DFT results

- Sc2HfN3 (space group P-3m1), neutral Hf vacancy, 24-atom cell: MN15-L (remark: doubtful: the average over energy may be far from the value at the Fermi level itself, and can even change the other way) density of states within about 0.4 eV of the Fermi level 0.048 states/eV per atom
- AlCoIr2 (space group P3m1), (11-20) surface, t_film = 4.1 Å: HSE06 (remark: doubtful) work function 4.43 eV
- Ti2Zr4BSb2 (space group Amm2): PBEsol density of states within about 0.4 eV of the Fermi level 0.550 states/eV per atom, energy of mixing from Ti6BSb2 and Zr6BSb2 in the P-62m structure -22.14 meV/atom
- Ga6InAs7 (space group R3m): HSE06 calculated widest gap near the Fermi level 0.887 eV, calculated gap between filled and empty levels 0.887 eV
- RuTi2Si2, (100) slab, approximately 9 Å thick, indexed in the unit cell of the ordered structure: PBEsol lattice constant a 3.779 Å, lattice constant b 6.148 Å, mean distance to the nearest neighbour 2.458 Å, height between the outermost atoms 8.124 Å
- Rh3Pu (space group Pm-3m): PBEsol density of states within about 0.2 eV of the Fermi level 4.271 states/eV per atom, mean Fermi velocity 1.009 10⁵ m/s
- RuLa (space group P63/mmc), (11-20) surface, t_film = 4.9 Å: r2SCAN density of states within about 0.2 eV of the Fermi level 0.725 states/eV per atom
- Sn2Pd (space group Fm-3m), neutral Pd_Sn, supercell of 24 atoms, under tin-rich conditions: HSE06 (remark: doubtful: it includes the strain energy of another functional's geometry) defect formation energy 1.25 eV
- SrGeV2O8 (space group C2/m): LDA (remark: doubtful: it includes the strain energy of another functional's geometry) energy of formation -2.70 eV/atom
- VFr2OF5 (space group I4mm), (100) surface, t_film = 9.5 Å: r²SCAN+rVV10 ionization energy 7.60 eV
- Al3Nb5 (space group I4/mcm): r2SCAN volume 17.2 Å³/atom
- Zr3FeCu (space group C2/m), (110) surface, 9.1 Å film: r2SCAN work function 3.24 eV
- CrTa2S6 (space group P-31m): HSE06+D3(BJ) calculated band gap 0.00 eV
- Sb2S2Te (space group R3m), Ge_Sb (next to 3 S and 3 Te), 1 of 14 replaced: LDA (remark: doubtful: it includes the strain energy of another functional's geometry) substitution energy 1.10 eV
- Ni5Co4Fe3 (space group P2/m), Zn_Ni (site 1 of 3), 1 of 10 replaced: r2SCAN substitution energy 0.18 eV
- SnAg2BeSe4 (space group I-4), (100) surface, t_film = 14.7 Å: SCAN+rVV10 (remark: doubtful: it includes the strain energy of another functional's geometry) surface energy 0.81 J/m2
- Co4TaSc3 (space group P4/mmm), Pt_Co (8-fold site), 1 of 16 replaced: PBEsol+DMFT largest lasting moment of a d shell in the paramagnet 0.408 μB, largest instantaneous moment of a d shell 1.467 μB
- RuMnNbTi, (110) slab, ~9 Å thick, outermost Mn replaced by Co: r2SCAN (remark: doubtful) density of states within about 0.2 eV of the Fermi level 0.683 states/eV per atom
- rutile (TiO2): HSE06 volume 10.3 Å³/atom; vs measured: volume 10.39 Å³/atom (diffraction)
- Al3CuNi2 (space group P4/mmm), Pd_Cu, 1 of 4 replaced: r2SCAN lattice constant a 2.897 Å, lattice constant c 8.745 Å, mean distance from the doped site to its 14 nearest neighbours 2.732 Å, change in volume per atom 1.124 %
- MoTaN (space group P4/nmm), Hf_Mo, 1 of 8 replaced: PBEsol density of states within about 0.4 eV of the Fermi level 0.341 states/eV per atom
- Mg5S4Se (space group I4/mmm): LDA (remark: doubtful) mean electron mass 0.32 m_e
- Cu2HgSnTe4 (space group I-42m), Au substituting for Sn, 1 in 4: r²SCAN+rVV10 (remark: doubtful: it includes the strain energy of another functional's geometry) substitution energy 1.06 eV
- MnCr5 (space group C2/m): PBEsol shortest distance between two atoms 2.413 Å